Computed values

Ti3InN (space group Pm-3m) by HSE03 -> calculated band gap E_g 0.00 eV
ordered ZnSe0.875Te0.125 (space group R3m), +0.75% uniaxial strain along [0001] by GGA-PBEsol -> reciprocal of the direction-averaged inverse hole effective mass 0.263 m_e, strain energy 0.334 meV/atom, uniaxial normal stress (compression negative) 0.715 GPa
TeMoO6 (space group P4/mbm) by LDA -> calculated direct gap E_g,dir 0.326 eV
δ-AuSn (space group P6_3/mmc) by GGA-PBEsol -> length of lattice vector a 4.336 Å, unit-cell parameter c 5.532 Å, mass density 11.64 g/cm3, average distance from each atom to its closest neighbor 2.813 Å, minimum Au–neighbor distance d_min 2.766 Å [observed: a = 4.322, c = 5.523 Å (NiAs-type hexagonal, literature experimental structure), density = 11.74 g/cm³ (δ, NiAs type)]
ZrTe2 (zirconium ditelluride) (space group P-3m1), +2.25% biaxial strain in the (0001) plane, other dimensions held by optB88-vdW -> lowest zone-center optical phonon frequency (negative if imaginary) 94.58 cm^-1
TlGaSb2 (space group P-4m2) by r²SCAN -> elastic modulus C44 26.20 GPa, polycrystalline Poisson's ratio ν (Hill average) 0.282, polycrystalline longitudinal sound velocity 3.329 km/s, polycrystalline shear wave velocity 1.833 km/s, θ_D^el 189.8 K
Sr2Hg2CTe (space group P-6), at 0.5 GPa by BLYP -> average DOS within approximately ±0.4 eV of the Fermi level 0.271 states/eV per atom
cubic potassium tantalate, +3% uniaxial strain along [110] by GW (G₀W₀@PBE) -> calculated band gap E_g 3.25 eV [observed: unstrained KTaO3 (Pm-3m): band gap = 3.6 eV (powder, diffuse reflectance absorption spectroscopy)]
In2Ca2AsSb (space group P4mm) by PET-OMAD-S (machine-learned potential) -> volume 27.9 Å³/atom
K6O2BrI (space group P4/mmm) by GGA-PBE -> elastic modulus C13 8.55 GPa, elastic modulus C33 39.49 GPa, elastic modulus C44 10.93 GPa
PtP2 (space group C2/c) by MACE-MPA-0 (machine-learned potential) -> Hill shear modulus 84.16 GPa, polycrystalline Young's modulus (Hill) 214.6 GPa, polycrystalline Poisson's ratio ν (Hill average) 0.275, polycrystalline longitudinal sound velocity 5.688 km/s, polycrystalline shear wave velocity 3.169 km/s, θ_D^el 408.8 K
TaW3CN3 (space group P3m1) by GGA-PBEsol -> volume 10.3 Å³/atom
Ti2PtPdSi4 (space group Pm), at 10 GPa by r²SCAN -> length of lattice vector a 4.670 Å, b-axis length 3.707 Å, unit-cell parameter c 6.417 Å, mass density 7.616 g/cm3, average distance from each atom to its closest neighbor 2.397 Å, minimum distance from Pd to its nearest neighbors 2.388 Å
Ba2HgSnH8 (space group P4mm) by r²SCAN+rVV10 -> average DOS within approximately ±0.4 eV of the Fermi level 0.091 states/eV per atom
Ag2I3 (space group R-3c), at 8 GPa by MACE-MPA-0 (machine-learned potential) -> volume 27.2 Å³/atom
B2 PdMg by MS2 -> volume 15.7 Å³/atom [observed: volume = 15.19 Å³/atom (diffraction)]
Ga2AlAs3 (space group P3m1) by PET-OMAD-S+D3(BJ) (machine-learned potential) -> volume 22.1 Å³/atom
cubic cesium tin bromide, +0.5% biaxial strain in the (110) plane by GLLB-SC -> m_e* 0.17 m_e
IrCo3Si4 (space group R3), -1% uniaxial strain along [0001] by GGA-PBE -> mean transverse strain ε_trans 0.304 %
ordered Ta0.25Nb0.75N (space group Cmmm) by GGA-PBE -> length of lattice vector a 6.243 Å, b-axis length 8.839 Å, unit-cell parameter c 3.130 Å, mass density 9.915 g/cm3, average distance from each atom to its closest neighbor 2.198 Å
Zr3Sn3N8 (space group R-3m) by GGA-PBEsol (remark: without LO-TO splitting) -> highest Γ-point phonon frequency 773 cm^-1
Ba2BiNbO6 (space group Amm2) by GGA-PBEsol -> volume 16.7 Å³/atom
beta-tridymite SiO2 (space group P63/mmc), +1.2% biaxial strain in the (0001) plane by AM05 (remark: doubtful) -> reciprocal of the direction-averaged inverse hole effective mass 1.458 m_e
WSTe (space group R3m) by HSEsol -> calculated band gap E_g 0.89 eV
HT-clinoenstatite magnesium metasilicate, -3% biaxial strain in the (001) plane by rigid-ion Morse (force field) -> strain energy 10.70 meV/atom, mean biaxial stress (tension positive) -5.564 GPa
BaMgTe4 (space group P21/c) by LDA -> m_e* 0.38 m_e
L21 Ni2MnGa, +3% biaxial strain in the (111) plane by GGA-PBEsol -> volume 12.2 Å³/atom
Y2GaVO7 (space group Cm), -0.75% uniaxial strain along [010] by GGA-PBEsol (remark: doubtful) -> m_e* 3.77 m_e
TaNb2P3 (space group Amm2) by SevenNet-l3i5 (machine-learned potential) -> volume 16.0 Å³/atom
ordered Hf0.25Zr0.75O2 (space group Pmm2) by r²SCAN+D3(BJ) -> volume 12.7 Å³/atom
Cu2ScAlO4 (space group P-6m2), +3% biaxial strain in the (11-20) plane by GGA-PBEsol -> m_e* 0.61 m_e
ScPb2BiO6 (space group Amm2) by SevenNet-0+D3(BJ) (machine-learned potential) (remark: without LO-TO splitting) -> highest Γ-point phonon frequency 625 cm^-1